optB88-vdW gives MgHgHF₃ [Cmcm, No. 63] a ΔE_f of -2.25 eV per atom.
PET-OMat-S (machine-learned potential) predicts that Si2GeSn [P-4m2] (-2.4% biaxial strain in the (001) plane) has a cell volume per atom of 24.2 Å^3/atom.
LAK gives Gd₂SbO₂ [I4/mmm, No. 139] a cell volume per atom of 21.0 Å^3/atom.
Experiment gives unstrained LaB6 (Pm-3m) a volume of 10.26 Å³/atom (diffraction). r2SCAN gives LaB₆ [Pm3̄m, No. 221] ((111)-plane biaxial strain: -2%) a cell volume per atom of 10.0 Å^3/atom.
Experimentally, unstrained AlAs (zincblende, F-43m) has a static permittivity of 10.1 (298 K). r2SCAN predicts that AlAs [F4̄3m, No. 216] (same cell size and shape as AlP) has an ε_s of 9.5.
SevenNet-0 (machine-learned potential) predicts that MgZn₂O₃ [Cmc2₁, No. 36] (uniaxial [010] strain of -1%) has a ΔE vs. the undeformed cell of 0.436 meV/atom and an applied uniaxial stress (σ > 0 for tension) of -1.124 GPa.
GW (G₀W₀@PBEsol) gives cubic perovskite KNbO₃ ((001)-plane biaxial strain: +1.5%) a calculated minimum direct band gap of 3.191 eV.
MACE-MPA-0 (machine-learned potential) predicts that Fe₂CrO₄ [Imma, No. 74] (remark: without LO-TO splitting) has a highest phonon wavenumber at q = 0 (without LO–TO splitting) of 598 1/cm.